crystal; symmetry; functional; volume [Å³ per atom]; experimental value
BaAl3 intermetallic; Pmma; r2SCAN meta-GGA; 25.6; -
La2YIr2; P4/mbm; r2SCAN meta-GGA; 25.2; -
Ni8ZnSn2 intermetallic; Immm; r2SCAN meta-GGA; 12.8; -
ScHfZn4 intermetallic; Pmmm; r2SCAN meta-GGA; 16.7; -
ZrHfCTe; R3m; r2SCAN meta-GGA; 17.9; -
HfFeAl2 intermetallic; P21/m; r2SCAN meta-GGA; 15.8; -
Ba3Ga2Sn2 intermetallic; Immm; r2SCAN meta-GGA; 35.1; -
sperrylite (PtAs2); -; r2SCAN meta-GGA; 18.1; volume 17.70 Å³/atom (diffraction)
K2CeHo2S6; C2/m; r2SCAN+rVV10; 27.7; -
Ga2BaGeSe6; C2/c; r2SCAN+rVV10; 29.5; -
Ni12Pt3Zn intermetallic; P4/mmm; r2SCAN meta-GGA; 11.7; -
CoPd2Au intermetallic; R-3m; r2SCAN meta-GGA; 14.8; -